Simulation summary

When Li$_9$Br$_7$Cl$_2$ (space group Fm$\bar{3}$m) is calculated with HSE06, on the structure from r2SCAN+rVV10, of the electrons alone, at long wavelengths, the HSE06-calculated refractive-index anisotropy Δn is 0.000 and the refractive index n (HSE06) is 1.784.
When Hf$_4$ON$_4$ (space group Cm) is calculated with r2SCAN+rVV10, the magnetic moment per atom is 0.00 μ_B/atom.
We ran r2SCAN, of the electrons alone on K$_2$TeSe$_2$ (space group Cmc2$_1$) and found that its refractive index is 2.642 and its Δn is 1.151.
When Zr3ReIn2 (space group P4/mmm) is calculated with r2SCAN, the enthalpy of formation is -0.37 eV per atom.
When zinc-blende beryllium selenide (space group F$\bar{4}$3m) is calculated with DD-RSH-CAM with spin-orbit coupling, the calculated band gap E$_g$ is 3.81 eV. Experiment gives it a band gap of 4.2 eV.
We ran r2SCAN on SrAg$_2$Sn$_2$Te$_4$ (space group R$\bar{3}$m) and found that its magnetic moment per atom is 0.00 μ_B/atom.
We ran r2SCAN+rVV10 on B1 yttrium nitride and found that its density is 5.87 g/cm3, its ΔE vs. competing phases is -345 meV per atom and its atomisation energy per atom is 6.61 eV per atom. Experimentally, it has a density of 5.887 g/cm³ (X-ray) and a cohesive energy of 1197 kJ/mol (heats of formation).
We ran r2SCAN+rVV10 on BaCd$_2$Pb$_2$ (space group I4/mmm) and found that its average volume per atom is 30.9 Å³ per atom.
We ran r2SCAN on NbAsP (space group C2/m) and found that its enthalpy of formation is -0.68 eV per atom.
We ran r2SCAN on Ba$_3$SrB$_8$S$_{16}$ (space group P422) (temperature: 300) and found that its lattice contribution to the thermal conductivity at 300 K, maximized over direction (Boltzmann equation, r2SCAN functional) is 17.00 W/(m·K), its Tr(κ$_L$)/3 of the isotopically pure material at 300 K (BTE, r2SCAN functional) is 7.54 W/(m·K), its four-phonon (4ph) share of scattering among the phonons responsible for heat transport at 300 K from the Peierls–Boltzmann equation in r2SCAN is 6 % and its thermal-conductivity-weighted median phonon mean free path at 300 K from r2SCAN BTE calculations is 15.7 nm.
We ran r2SCAN on strontium plumbate (space group Cmcm) and found that its average volume per atom is 14.5 Å³ per atom. Experiment gives SrPbO3 (Pnma) a volume of 14.54 Å³/atom (diffraction).
We ran r2SCAN on Ba$_2$CuPtF$_2$ (space group R3m) and found that its enthalpy of formation is -2.28 eV per atom.
We ran the Wannier-Mott model (on r2SCAN's masses and permittivity) on Li2HgGeSe4 (space group I-42m) and found that its exciton Bohr radius (Wannier-Mott model) is 28.6 Å and its Wannier-Mott exciton binding energy is 0.039 eV.
When Re$_4$RuAl$_2$ (space group I4/mmm) is calculated with r2SCAN, the magnetic moment per atom is 0.00 μ_B/atom.
When Sr$_2$Ca$_3$Ge$_3$ (space group I4cm) is calculated with r2SCAN, the spin polarization P of the electric current (P < 0 for minority spin) is 0.0 %, the minimum plasma frequency over all directions is 0.45 eV, the largest principal value of the plasma frequency tensor is 0.48 eV, the ρλ product is 522.0 10⁻¹⁶ Ω m², the best-axis ρλ product is 496.1 10⁻¹⁶ Ω m² and the ρλ along the worst axis is 536.0 10⁻¹⁶ Ω m².
When HgK2SnTe4 (space group I-42m, no. 121) is calculated with HSE06, the average volume per atom is 35.5 Å³ per atom.
When NaAlSe2 (space group I4/mcm) (temperature: 300) is calculated with PET-MAD, anharmonic (SCPH), static frequency at 300 K, on a structure that the potential relaxed and DFT didn't, the static SCPH frequency of the lowest zone-center optical mode at 300 K using an MLIP is 62 cm⁻¹.
We ran r2SCAN on Fe$_4$Al (space group R$\bar{3}$m) and found that its magnetic moment per atom is 1.95 μ_B/atom.
We ran HSE06 on La$_2$MgGeO$_6$ (space group R$\bar{3}$) and found that its calculated smallest direct band-gap energy E$_g$,dir is 6.11 eV.
When K2Pd3O4 (space group Fmmm) is calculated with r2SCAN, the density is 5.06 g/cm3 and the atomisation energy per atom is 3.70 eV per atom.
When huntite-type YSc$_3$(BO$_3$)$_4$ is calculated with r2SCAN, the density is 3.53 g/cm3, the ΔE vs. competing phases is 18 meV per atom and the atomisation energy per atom is 7.03 eV per atom.
We ran the Bethe-Salpeter equation (on r2SCAN's bands) on Mg2RuH6 (space group R-3) (gap: HSE06) and found that its E$_b$^BSE (lowest singlet exciton) is 0.662 eV and its ΔE$_{ST}$ is 183.1 meV.
When ScZnSn (space group P6$_3$/mmc) is calculated with r2SCAN, the ρ(300 K) for 8 nm × 8 nm wire from r2SCAN is 68.1 μΩ cm.
We ran PBEsol on orthorhombic perovskite calcium zirconate and found that its magnetic moment per atom is 0.00 μ_B/atom.
When LiSeH (space group Cc) is calculated with G0W0 with spin-orbit coupling, the calculated band gap E$_g$ is 5.27 eV.
We ran HSE06 on cubic cesium silver bismuth bromide and found that its calculated smallest direct band-gap energy E$_g$,dir is 3.20 eV. As measured, Cs2AgBiBr6 (Fm-3m) has a smallest direct gap of 2.5 eV (film, optical absorption).
When ScTa$_4$C$_5$ (space group I4/m) is calculated with r2SCAN, the density is 12.24 g/cm3, the ΔE vs. competing phases is 1 meV per atom, the atomisation energy per atom is 8.18 eV per atom and the DOS at the Fermi level is 0.24 per eV per atom.
We ran r2SCAN+rVV10 on TlSmSe$_2$ (space group R$\bar{3}$m) (remark: 4f levels left out) and found that its calculated band gap E$_g$ is 1.38 eV.
We ran rev-vdW-DF2 on Li3H2 (space group R-3m) and found that its enthalpy of formation is -0.30 eV per atom.
We ran r2SCAN+rVV10 on AgSn$_3$SbTe$_5$ (space group R3m) and found that its average volume per atom is 30.3 Å³ per atom.
We ran PBEsol on MgHg$_2$ (space group I4/mmm) and found that its temperature coefficient of the phonon-limited resistivity at 300 K is 0.34 % per K.
When lutetium chloride (space group Fm$\bar{3}$m) is calculated with r2SCAN+rVV10, the frequency of the lowest Γ-point optical mode is -98 cm⁻¹ and the highest Γ-point phonon frequency including LO–TO splitting is 278 cm⁻¹.